{"compound": "Cr2TiN2", "space_group": "C2/m", "system": "no spin", "method": "r²SCAN", "density [g/cm3]": 6.24, "cohesive energy of the solid [eV/atom]": 5.07, "D(EF) [per eV per atom]": 0.742}
{"compound": "MnTiTe2", "space_group": "P4/mmm", "method": "r2SCAN+rVV10", "remark": "the magnetic order is undecided", "magnetic moment [Bohr magnetons per atom]": 0.00}
{"compound": "SeO", "space_group": "P2_1", "method": "r2SCAN+rVV10", "magnetic moment [Bohr magnetons per atom]": 0.00}
{"compound": "NiBe intermetallic", "space_group": "P2_13", "method": "r²SCAN", "magnetic moment [Bohr magnetons per atom]": 0.00}
{"compound": "Ge3TaSb23Se43", "space_group": "R3", "method": "r2SCAN+rVV10", "theoretical band gap [eV]": 0.90}
{"compound": "yttrium boride (Y4B3)", "space_group": "Pmmm", "system": "no spin", "method": "r²SCAN", "mean atomic volume [Å³/atom]": 20.1}
{"compound": "GeVO4", "space_group": "P-42_1m", "method": "r2SCAN+U", "theoretical band gap [eV]": 1.49}
{"compound": "FeSi4", "space_group": "R-3m", "method": "the learned potential PET-OMATPES, at its own relaxed structure and not DFT's", "MLIP-relaxed volume [Å³/atom]": 14.35, "MLIP formation energy (MLIP-relaxed structures) [eV/atom]": 0.056, "MLIP energy above competing phases (MLIP-relaxed structures) [meV/atom]": 213}
{"compound": "lanthanum copper titanium oxide (La2CuTiO6)", "space_group": "Pmc2_1", "method": "HSE06", "theoretical minimum direct energy gap [eV]": 2.56, "density [g/cm3]": 6.47, "energy relative to competing phases [meV/atom]": 77}
{"compound": "SiO2", "space_group": "I-42d", "method": "r²SCAN", "mean atomic volume [Å³/atom]": 14.9, "experimental value": "SiO2 (P3121): volume = 12.58 Å³/atom (diffraction)"}
{"compound": "zinc manganese selenide (ZnMnSe2)", "space_group": "Pmn2_1", "method": "HSE06", "theoretical minimum direct energy gap [eV]": 2.71}
{"compound": "aluminum molybdenum nitride (AlMo2N5)", "space_group": "P-3", "method": "r²SCAN", "density [g/cm3]": 4.26, "energy relative to competing phases [meV/atom]": 55, "cohesive energy of the solid [eV/atom]": 5.53}